DFT results

PBE+U gives orthorhombic Eu2SnP2 in Ibam a heat of formation of -0.64 eV atom⁻¹. MS2 gives cubic LiRhZn2 in Fm-3m (remark: doubtful: it includes the strain energy of another functional's geometry) a heat of formation of -0.36 eV atom⁻¹. PBE gives hexagonal SiSb in P63/mmc a heat of formation of 0.31 eV atom⁻¹. MACE-MPA-0 (machine-learned potential) gives monoclinic ZrSnP2I2 in Pm (remark: doubtful: it includes the strain energy of another functional's geometry) a heat of formation of -0.40 eV atom⁻¹. PBE+D3(BJ) gives trigonal lithium indium telluride (LiInTe2) in P3m1 a heat of formation of -0.52 eV atom⁻¹. PBEsol predicts that triclinic InGa2B3As2P4 in P1 has a heat of formation of 0.02 eV atom⁻¹. r2SCAN predicts that TiVCN in R3m has a heat of formation of -1.23 eV atom⁻¹. PBE predicts that orthorhombic Ta2S5 in Cmmm has a heat of formation of -0.64 eV atom⁻¹. MS2 gives trigonal InBSb2 in P3m1 (remark: doubtful: it includes the strain energy of another functional's geometry) a heat of formation of 0.45 eV atom⁻¹. PBE gives a 2D slab of Nb3Se2S4 a heat of formation of -1.00 eV atom⁻¹. PBEsol gives orthorhombic GeSiC2 in Pmm2 a heat of formation of 0.62 eV atom⁻¹. r2SCAN+D3(BJ)+SOC gives hexagonal HfMoN2 in P-6m2 a heat of formation of -1.01 eV atom⁻¹. PET-OMat-S (machine-learned potential) predicts that AgLiMnS2 in I-4m2 (remark: not the ground state) has a heat of formation of -0.42 eV atom⁻¹. PET-MAD-S 1.6 (machine-learned potential) predicts that tetragonal SrPbAl4Te8 in P422 has a heat of formation of -0.79 eV atom⁻¹. SevenNet-l3i5 (machine-learned potential) gives cubic CoNi3Cu8 in Pm-3m a heat of formation of 0.43 eV atom⁻¹. r2SCAN predicts that orthorhombic VMoGe4 in Pmc21 has a heat of formation of -0.12 eV atom⁻¹. MACE-MPA-0+D3(BJ) (machine-learned potential) gives orthorhombic ZnSnPAs in I212121 a heat of formation of -0.16 eV atom⁻¹. PBEsol predicts that cubic Mn5Co3 in Im-3m (remark: doubtful) has a heat of formation of 0.03 eV atom⁻¹. PET-OMAD-S (machine-learned potential) predicts that tetragonal Li2MgBi in P4/mmm has a heat of formation of -0.37 eV atom⁻¹. PET-OMat-S (machine-learned potential) gives rhombohedral Nb4TiCN4 in R3m a heat of formation of -1.02 eV atom⁻¹. PBE gives hexagonal TaWSe4 in P-6m2 (remark: doubtful: it includes the strain energy of another functional's geometry) a heat of formation of -0.67 eV atom⁻¹. LDA predicts that rhombohedral CuAsF4 in R-3m has a heat of formation of -1.61 eV atom⁻¹. PET-OMAD-S (machine-learned potential) gives hexagonal TiNbN2 in P-6m2 a heat of formation of -1.63 eV atom⁻¹. PBE predicts that monoclinic Ba5FeAl8 in C2/m has a heat of formation of -0.13 eV atom⁻¹. PBE predicts that trigonal lithium aluminate (LiAlO2) in P3m1 has a heat of formation of -2.50 eV atom⁻¹. As measured, LiAlO2 (P41212) has a formation enthalpy of -1190 kJ/mol (298 K, Kubaschewski's thermochemical tables). PBEsol gives rhombohedral In4BP3As2 in R3m a heat of formation of 0.07 eV atom⁻¹. SevenNet-l3i5+D3(BJ) (machine-learned potential) gives tetragonal GaNO4 in I-4 a heat of formation of -0.62 eV atom⁻¹. PBEsol gives hexagonal Ba3PbTa2O9 in P63/mmc a heat of formation of -2.80 eV atom⁻¹. PBEsol+D3(BJ) predicts that orthorhombic NaBBr4 in Cmcm (remark: doubtful: it includes the strain energy of another functional's geometry) has a heat of formation of -1.08 eV atom⁻¹. PBE predicts that orthorhombic TmFeSb3 in Pbcm has a heat of formation of -0.40 eV atom⁻¹. WC predicts that YReRu2Si2 in Cmmm (remark: doubtful: it includes the strain energy of another functional's geometry) has a heat of formation of -0.52 eV atom⁻¹. PBE+D3(BJ) gives monoclinic SnSSe in P2/m a heat of formation of -0.44 eV atom⁻¹.